PBE+D3(BJ) predicts that GaN [R-3m] (remark: doubtful: it includes the strain energy of another functional's geometry) has an E_f of -0.2 eV per atom. Experiment gives GaN (P63mc) a formation enthalpy of -160 kJ/mol (298 K, thermochemical tables). DFT (LDA) gives monoclinic ordered CuIn₀.₅Ga₀.₅W₂O₈ [C2] (remark: doubtful: it includes the strain energy of another functional's geometry) an E_f of -2.2 eV per atom.